DFT results

## Ge$_3$S$_5$Se (space group Cm)
rVV10 results
lowest optical phonon frequency at Γ (imaginary shown as negative): 60.82 cm^-1

## TiMo3Si2C6 (space group P3m1), +1.5% uniaxial strain along [0001]
r2SCAN meta-GGA results
lowest optical phonon frequency at Γ (imaginary shown as negative): 48.97 cm^-1

## BaB2ZrS3O3 (space group P1)
MACE-MPA-0 (machine-learned potential) results
lowest optical phonon frequency at Γ (imaginary shown as negative): 81.28 cm^-1

## NaLiS (space group P4/nmm)
DFT (PBEsol) results
computed energy gap: 3.10 eV

## cinnabar-type mercury selenide
r2SCAN meta-GGA results
density: 8.336 g/cm^3
avg. NN distance r$_{NN}$: 2.516 Å
a: 4.414 Å
cell parameter along the c axis: 9.902 Å
average nearest-neighbor distance at the 4-coordinate Se site: 2.893 Å
lab value: HgSe (tiemannite, F-43m): density 8.239 g/cm³ (calculated from X-ray cell)

## ordered AgBr$_{0.5}$Cl$_{0.5}$ (space group Cmmm)
DFT (PBEsol) results
cell volume per atom: 28.4 Å³/atom

## NbRhCo$_4$ (space group F-43m)
DFT (PBEsol) results
K$_0$: 240 GPa

## KGaGeS$_4$ (space group I-4)
PBEsol+SOC results
m$_e$*: 0.48 m_e

## Al$_2$B$_3$N$_5$ (space group R3m), -1.5% biaxial strain in the (0001) plane
HSE06 hybrid DFT results
computed energy gap: 3.81 eV

## TaPdGe (space group P63mc)
PBEsol+DMFT results
largest lasting magnetic moment of any d shell in the paramagnetic regime: 0.000 Bohr magnetons
largest instantaneous d-electron local moment: 0.803 Bohr magnetons
mass enhancement m*/m: 1.008

## CaMgAgAuCd (space group C222$_1$)
HSE06 hybrid DFT results
computed energy gap: 0.00 eV

## SbRh$_3$ (space group Pm-3m), -1.2% biaxial strain in the (001) plane
DFT (PBEsol) results
lowest optical phonon frequency at Γ (imaginary shown as negative): 120.5 cm^-1

## Au$_3$Ag$_2$In (space group P-6m2)
PET-OMat-S (machine-learned potential) results
cell volume per atom: 18.9 Å³/atom

## HfTaW2Mo4 (space group P4/mmm)
PET-MAD-S 1.6 (machine-learned potential) results
C44: 83.58 GPa
VRH Poisson's ratio: 0.295
longitudinal sound velocity v$_l$ (polycrystalline): 4.757 km s⁻¹
transverse wave speed c$_T$ in a polycrystalline solid: 2.564 km s⁻¹
Debye temperature Θ$_D$ from the average sound velocity: 334.5 K

## IrNi$_2$Ge$_4$ (space group R-3m)
HSE06 hybrid DFT results
K$_0$: 146 GPa

## TaAu$_3$ (space group P-6m2)
DFT (PBEsol) results
ρλ figure of merit for basal-plane transport: 10.26 10⁻¹⁶ Ω m²
out-of-plane (c-axis) ρλ product: 13.86 10⁻¹⁶ Ω m²

## ordered Hg$_{0.2}$Zn$_{0.8}$Te (space group R3m), at 2 GPa
PET-OMat-S (machine-learned potential) results
cell volume per atom: 29.6 Å³/atom

## herzenbergite (tin monosulfide), -2% uniaxial strain along [001]
r2SCAN meta-GGA results
strain energy: 0.503 meV atom⁻¹
uniaxial stress (+ tensile, − compressive): -0.327 GPa

## molybdenum triselenide (MoSe$_3$) (space group P2$_1$/c)
SOGGA results
average DOS within approximately ±0.4 eV of the Fermi level: 0.437 states/eV per atom

## infinite-layer SrCuO$_2$, +0.8% biaxial strain in the (001) plane
PET-OMAD-S (machine-learned potential) results
strain energy: 1.790 meV atom⁻¹
mean in-plane stress σ$_∥$ (positive = tensile): 2.744 GPa

## CdZn3S4 (space group P-43m)
DD-r²SCANH results
computed energy gap: 3.48 eV
lab value: Cd0.25Zn0.75S (alloy, P63mc): band gap 3.2 eV (film, optical absorption)

## KScO$_2$ (space group P6$_3$/mmc)
r2SCAN meta-GGA results
heat of formation: -3.03 eV/atom

## CeIrSi$_3$ (space group I4mm), on the lattice of LuIrSi3
PBEsol+U results
average DOS within approximately ±0.2 eV of the Fermi level: 1.132 states/eV per atom

## monoclinic AlNbO4 (space group C2/m), +1% biaxial strain in the (001) plane
DFT (PBEsol) results
lowest optical phonon frequency at Γ (imaginary shown as negative): 113.7 cm^-1
average high-frequency dielectric constant: 4.205
direction-averaged n(0): 2.050

## ordered Zn$_{0.5}$Cd$_{0.5}$O (space group P4/mmm), +3.6% uniaxial strain along [001], other dimensions held
HSE06 hybrid DFT results
lowest optical phonon frequency at Γ (imaginary shown as negative): -179.1 cm^-1

## Ir4N (space group Pm-3m)
DFT-LDA results
average DOS within approximately ±0.2 eV of the Fermi level: 1.432 states/eV per atom

## LiLa$_2$CuO$_2$Se$_2$ (space group P-4m2), on the lattice of LiLa2CuO2S2
DFT (PBEsol) results
remark: without LO-TO splitting
maximum zone-center phonon frequency (no LO-TO splitting): 478 cm^-1

## NaSnGaF$_6$ (space group P3)
rVV10 results
K$_0$: 28 GPa

## Co$_2$NiAl (space group P4/mmm), -1% uniaxial strain along [110]
HSE03 results
cell volume per atom: 11.6 Å³/atom

## SrCaAsI (space group R3m)
HSE12s results
cell volume per atom: 33.7 Å³/atom

## Cu$_2$SnCl$_6$ (space group R-3)
r²SCAN+D3(BJ) results
lowest optical phonon frequency at Γ (imaginary shown as negative): 53.75 cm^-1

## Ti$_6$InSn$_2$ (space group P-62m)
AM05 results
average DOS within approximately ±0.2 eV of the Fermi level: 0.839 states/eV per atom